Calculated properties

| Formula | Space group | Case | Functional | Remark | Volume [Å³/atom] | lab value |
|---|---|---|---|---|---|---|
| Zn3CdS4 | P-43m | - | Stillinger-Weber (force field) | - | 21.1 | - |
| CaLaPS | R3m | - | HISS | - | 25.9 | - |
| KMnSe2 | I-4m2 | - | HISS | doubtful: it relaxed to a cell whose proportions differ from the given one's by over 8% | 27.6 | - |
| Hf3Sb | Pm-3m | - | r²SCAN | - | 21.4 | - |
| Ag5AuIn2 | I4/mmm | - | optB88-vdW | - | 18.9 | - |
| MoPd4 | I4/m | +2% biaxial strain in the (001) plane | SevenNet-l3i5 (machine-learned potential) | - | 15.3 | - |
| CaFeCoSiP | Imm2 | - | rev-vdW-DF2 | - | 14.4 | - |
| ZrSSe | P3m1 | +2% biaxial strain in the (0001) plane | vdW-DF | - | 27.4 | - |
| TiTaV2Ge2 | P4mm | - | PBEsol | - | 14.8 | - |
| Li2BaTe2 | I4/mmm | - | r²SCAN | - | 28.7 | - |
| HfSnO4 | I4_1/a | - | optB86b-vdW | - | 11.3 | - |
| HfPtSe2Te2 | Cm | - | rVV10 | - | 26.6 | - |
| GdSiO | C2/m | +1% uniaxial strain along [11-20] | r²SCANh | - | 17.9 | - |
| Zn8S7Se | P3m1 | - | Stillinger-Weber (force field) | - | 20.2 | - |
| rhombohedral Sb2Te3 | - | - | r²SCAN+D4 | - | 33.0 | volume = 31.24 Å³/atom (diffraction) |
| YNi2Al | P4/mmm | - | PBEsol | - | 14.9 | - |
| Cd2Zn4Se3Te3 | P3m1 | - | PBEsol | - | 27.0 | - |
| CaScLi2Ga2 | P-3m1 | - | HSE06 | - | 20.9 | - |
| BaCa | P63/mmc | - | PET-MAD-S 1.6 (machine-learned potential) | - | 52.5 | - |
| B2S2O9 | C2 | - | SCAN+rVV10 | - | 10.3 | - |
| B5P3AsSb | R3m | - | r²SCAN | - | 13.3 | - |
| MgAuIn | F-43m | - | LDA | - | 21.5 | - |
| Au6MgAl | Fm-3m | - | r²SCAN | - | 17.0 | - |
| TiSi3C4 | P-4m2 | - | GFN1-xTB (tight binding) | - | 11.3 | - |